| formula | symmetry | system | theory | remark | result | expt. |
|---|---|---|---|---|---|---|
| ScTeY | P4/nmm, tetragonal | - | PBEsol | - | enthalpy of formation -0.97 eV atom⁻¹ | - |
| Na2H2Te | C2/c | - | r2SCAN | - | incompressibility 20 GPa | - |
| zircon-type O$_{4}$ScV | I4$_{1}$/amd, tetragonal | - | r²SCANh | - | calculated minimum direct energy gap 3.943 eV; median optical transition energy E$_{med}$ 7.899 eV | optical gap = 3.49 eV (77 K, lowest band of the luminescence excitation spectrum) |
| W6IrRh | Pm-3 | - | HSE06 | - | enthalpy of formation 0.06 eV atom⁻¹ | - |
| Cs2SnF2Br4 | C2/m | - | vdW-DF-cx | doubtful | m$_{h}$* (harmonic average over directions) 1.128 m_0 | - |
| Ga5Al3Se7S | P3m1 | +3% shear strain between [11-20] and [0001] | rev-vdW-DF2 | - | m$_{e}$* 0.20 m_0 | - |
| Ti4Ga2GeC | P-3m1 | - | HSE06 | doubtful: it includes the strain energy of another functional's geometry | enthalpy of formation -0.60 eV atom⁻¹ | - |
| AgKO$_{2}$ | Pmmm, orthorhombic | - | TPSS | - | m$_{e}$* 0.78 m_0 | - |
| MoO2 | R3m | - | vdW-DF-cx | - | elastic stiffness coefficient c$_{33}$ 47.14 GPa; elastic stiffness coefficient c$_{44}$ 10.07 GPa; polycrystalline Poisson's ratio ν (Hill average) 0.267 | - |
| CdMg$_{4}$SeTe$_{4}$ | Imm2, orthorhombic | - | r2SCAN | - | incompressibility 40 GPa | - |
| Mo$_{2}$Se | P$\bar{3}$m1, trigonal | with the lattice vectors of Bi$_{2}$Se | r2SCAN | - | calculated bandgap 0.00 eV | - |
| PtS$_{2}$Se$_{2}$Ti | P$\bar{3}$m1, trigonal | -1.5% (11$\bar{2}$0) biaxial strain | HSE06 | - | calculated minimum direct energy gap 0.297 eV | - |
| B$_{2}$Ir$_{3}$ | Imma, orthorhombic | - | r2SCAN | - | average DOS within approximately ±0.2 eV of the Fermi level 0.336 states/eV per atom | - |
| BGaP$_{2}$ | R3m, rhombohedral | with the lattice vectors of GaBAs$_{2}$ | PBEsol | - | incompressibility 58 GPa | - |
| Au$_{6}$MgTa | P4/mmm, tetragonal | - | HISS | - | calculated bandgap 0.00 eV | - |
| W3NbS6Te2 | Imm2 | on the lattice of W3VS6Te2 | HSE06+D3(BJ) | - | average DOS within approximately ±0.4 eV of the Fermi level 0.201 states/eV per atom | - |
| BeCdSSe | R3m, rhombohedral | - | r2SCAN | - | atomic volume 21.2 A^3/atom | - |
| Hf$_{3}$Se$_{3}$SnTe$_{5}$ | P3m1, trigonal | P = 3 GPa | LDA | - | average DOS within approximately ±0.4 eV of the Fermi level 0.267 states/eV per atom | - |
| CuLaPb | P6$_{3}$mc, hexagonal | ε$_{biax}$ = +1.5% in the (10$\bar{1}$0) plane, all other strains zero | r2SCAN | - | mean NN distance 2.902 Å; distance from copper to the closest atom in its first coordination shell 2.777 Å; longest Cu bond length in the first coordination shell 3.483 Å | - |
| Ge$_{2}$MoV$_{2}$ | P4/mbm, tetragonal | +2% (110) biaxial strain | PBEsol | - | average DOS within approximately ±0.2 eV of the Fermi level 0.939 states/eV per atom; strain energy E$_{s}$ 9.821 meV per atom; half-trace of the in-plane stress tensor (compression negative) 5.724 GPa | - |
| SSiZr | P4/nmm, tetragonal | -3% (110) biaxial strain | r2SCAN | - | lattice parameter along the a axis 3.528 Å; c 7.863 Å; mass density 5.142 g/cm3; mean NN distance 2.533 Å; distance from silicon to the closest atom in its first coordination shell 2.439 Å; longest Si bond length in the first coordination shell 2.770 Å | unstrained SSiZr (tetragonal, P4/nmm): a = 3.55 Å, density = 4.96 g/cm³ (calculated from X-ray cell) |
| Cd$_{2}$InO$_{6}$Sb | R3, rhombohedral | +1.5% uniaxial strain parallel to [0001] | HSE06 | - | calculated bandgap 2.34 eV | - |
| F$_{5}$GaMg | C2/c, monoclinic | ε$_{biax}$ = -3.6% in the (100) plane, all other strains zero | PBEsol | - | calculated bandgap 5.56 eV | - |
| AuGa$_{2}$PSe$_{2}$ | I$\bar{4}$m2, tetragonal | with the lattice vectors of AgGa$_{2}$PSe$_{2}$ | r2SCAN | - | strong-absorption edge at α = 10 × 10⁴ cm⁻¹ 1.474 eV; R(589 nm) 29.46 %; index of refraction at 589 nm 3.243; imaginary part of the refractive index at 589 nm 0.621; index of refraction at 193 nm 2.284; imaginary part of the refractive index at 193 nm 2.219 | - |
| O$_{5}$Ta$_{2}$ | C2/m, monoclinic | sheared by +1.5% between the [001] and [010] axes | HSE06 | - | mean NN distance 1.870 Å; distance from tantalum to the closest atom in its first coordination shell 1.847 Å; longest Ta bond length in the first coordination shell 2.071 Å | - |
| BaCaMnO$_{4}$ | I4mm, tetragonal | +0.5% uniaxial strain parallel to [001] | r²SCAN+rVV10 | doubtful | m$_{e}$* 0.41 m_0 | - |
| Al$_{2}$O$_{7}$Sn$_{2}$ | C2/c, monoclinic | with the lattice vectors of Al$_{2}$Ge$_{2}$O$_{7}$ | r2SCAN | - | m$_{h}$* (harmonic average over directions) 1.294 m_0 | - |
| Co$_{8}$Sn | I4/mmm, tetragonal | ferromagnetic | PBEsol | - | net magnetic moment μ 1.24 μ_B/atom | - |
| CdCu$_{2}$GeS$_{3}$Se | Cm, monoclinic | - | PBEsol | - | Debye temperature Θ$_{D}$ from the average sound velocity 290.2 K | - |
| Co8Pt | I4/mmm | - | HSE12s | doubtful: it relaxed to a cell whose proportions differ from the given one's by over 8% | net magnetic moment μ 1.89 μ_B/atom | - |
| Al$_{6}$Sn$_{5}$ | R$\bar{3}$c, rhombohedral | - | HSE06 | - | calculated minimum direct energy gap 0.557 eV; m$_{h}$* (harmonic average over directions) 0.098 m_0 | - |
| BaS$_{3}$Si | C2/m, monoclinic | - | PBEsol | - | Voigt–Reuss–Hill shear modulus 15.01 GPa; E$_{VRH}$ 39.36 GPa; polycrystalline Poisson's ratio ν (Hill average) 0.311; longitudinal acoustic velocity (polycrystalline average) 3.907 km s⁻¹; transverse sound velocity v$_{t}$ of the polycrystalline aggregate 2.047 km s⁻¹ | - |